DFT results

DFT-PBEsol gives ScH3O3 (P63, No. 173) (on the lattice of YH3O3) a mean distance to the closest neighbouring atom of 1.152 Å and a Sc-site bond length averaged over the 12 nearest neighbours of 2.449 Å.
HSE03 gives SrPbZr2O6 (I-42m, No. 121) (+1.5% biaxial strain in the (001) plane) a theoretical smallest valence-to-conduction band gap at the same k-point of 4.341 eV.
PET-OMAD-S (machine-learned potential) gives Mg4ZnSb (R-3m) a lowest zone-centre optic mode frequency (negative when imaginary) of 79.43 cm-1.
PET-OMAD-S (machine-learned potential) predicts that In5AlP6 (P-4m2) has an average volume per atom of 24.5 Å³/atom.
MACE-MPA-0 (machine-learned potential) predicts that InLiSe (P4/mmm, No. 123) has a stiffness matrix element C44 of 0.74 GPa.
DFT-PBEsol gives rock-salt lanthanum monosulphide a mean density of states in a window of roughly ±0.2 eV centred on E_F of 0.532 states/eV per atom and a Fermi velocity averaged over the Fermi surface of 7.450 10⁵ m/s.
HSE06@PBE gives Pb3ZrSn2O9 (Pmm2, No. 25) (+0.5% biaxial strain in the (001) plane) a theoretical E_gap of 3.08 eV.
DFT (LDA) predicts that TiMoN2 (P-3m1, No. 164) (remark: without LO-TO splitting) has a top zone-centre optical mode of 643 cm-1.
MACE-MPA-0 (machine-learned potential) gives Ti2N2O (Cmc21, No. 36) a lowest zone-centre optic mode frequency (negative when imaginary) of 79.78 cm-1.
PET-OMat-S (machine-learned potential) predicts that In2PAs (P-4m2) (+0.75% uniaxial strain along [001]) (remark: without LO-TO splitting) has a top zone-centre optical mode of 281 cm-1.
DFT-PBEsol predicts that alpha-NaFeO2-type lithium selenoindate (R-3m, No. 166) (on the lattice of LiGdSe2) has a directionally averaged hole effective mass (harmonic mean) of 0.612 m_e.
vdW-DF gives TaZrSe4 (P-3m1, No. 164) (on the lattice of TaMoSe4) a mean density of states in a window of roughly ±0.4 eV centred on E_F of 0.582 states/eV per atom.
DFT-r2SCAN gives Cs2Tl3VO4 (Ibam, No. 72) a maximum local spin moment of 0.000 μ_B.
DFT-r2SCAN predicts that Mg3ZnS4 (C2/m, No. 12) has an average volume per atom of 17.2 Å³/atom.
PET-OMat-S (machine-learned potential) predicts that Ce4MnFe3Si4 (P-4m2, No. 115) has a G_VRH of 28.04 GPa, a VRH-averaged elastic modulus E of 75.36 GPa, a stiffness matrix element C11 of 162.8 GPa, a stiffness matrix element C12 of 69.59 GPa, a stiffness matrix element C13 of 45.91 GPa and a stiffness matrix element C33 of 102.3 GPa.
PBE+D3(BJ) gives Be3CS (P3m1, No. 156) (-3.6% biaxial strain in the (0001) plane, other dimensions held) a static k value of 15.0.
DFT-PBEsol gives KLaZr2O6 (Fm-3m, No. 225) (remark: doubtful) a conduction-band effective mass of 2.12 m_e.
DFT-HSE06 predicts that quartz (silicon(IV) oxide) (P3221, No. 154) (+3% uniaxial strain along [1-100]) has a theoretical E_gap of 7.51 eV. In experiments on unstrained SiO2 (P3121), the band gap is 8.6 eV (XPS valence edge plus core-level electron energy loss onset).
DFT-PBEsol gives Ti7NiSi8 (Pm, No. 6) a mean density of states in a window of roughly ±0.4 eV centred on E_F of 0.576 states/eV per atom.
DFT-PBE predicts that CaPbSn2O6 (Amm2, No. 38) (remark: doubtful) has a directionally averaged hole effective mass (harmonic mean) of 1.716 m_e.
DFT-PBE gives a 2D sheet of In3Ga5Se8 a theoretical smallest valence-to-conduction band gap at the same k-point of 1.959 eV.
DFT-PBEsol predicts that beta-disodium disulfide (+1% biaxial strain in the (0001) plane) has an average volume per atom of 21.9 Å³/atom. In the lab, unstrained NaS (R-3m) shows a volume of 26.23 Å³/atom (diffraction).
DFT-PBEsol predicts that Mg4SnGeSi2N8 (P1) has an average volume per atom of 11.7 Å³/atom.
DFT-r2SCAN predicts that a sheet of InI (+1.6% biaxial strain in its plane) has a conduction-band effective mass of 0.23 m_e.
DFT-PBE gives HfZrTiN3 (P3m1, No. 156) (+1.5% biaxial strain in the (0001) plane) a mean density of states in a window of roughly ±0.2 eV centred on E_F of 0.367 states/eV per atom, an energy relative to the unstrained structure of 6.736 meV/atom and a ⟨σ_∥⟩ (tension positive) of 6.468 GPa.
DFT-PBE predicts that Li2MnNbO4 (Imma) (+1.5% biaxial strain in the (010) plane, other dimensions held) has a mean density of states in a window of roughly ±0.4 eV centred on E_F of 0.192 states/eV per atom, a near-E_F spin polarization of -42.31 %, a maximum local spin moment of 3.984 μ_B, an energy relative to the unstrained structure of 3.214 meV/atom and a ⟨σ_∥⟩ (tension positive) of 3.369 GPa.
DFT-PBE predicts that cubic perovskite lead metastannate has a G_VRH of 79.70 GPa, a VRH-averaged elastic modulus E of 202.2 GPa, a stiffness matrix element C11 of 260.1 GPa, a stiffness matrix element C12 of 88.37 GPa and a stiffness matrix element C44 of 75.84 GPa.
DFT-PBE predicts that In3ScO6 (R3, No. 146) has a conduction-band effective mass of 0.26 m_e.
DFT-PBE predicts that NbGe2Sb (R3m, No. 160) has an average volume per atom of 21.5 Å³/atom.
r2SCAN+rVV10 predicts that LiCuCl2 (P4/mmm, No. 123) has a directionally averaged hole effective mass (harmonic mean) of 0.940 m_e.
DFT-PBE predicts that FeRhAl2 (Fm-3m, No. 225) has an isotropic Poisson ratio (VRH) of 0.255, an aggregate compressional wave velocity V_P of 6.994 km/s, a transverse sound velocity v_t of the polycrystalline aggregate of 4.011 km/s and a θ_D from elastic constants of 567.6 K.
PBEsol0 gives ScAl7N8 (Pm, No. 6) a theoretical E_gap of 5.84 eV.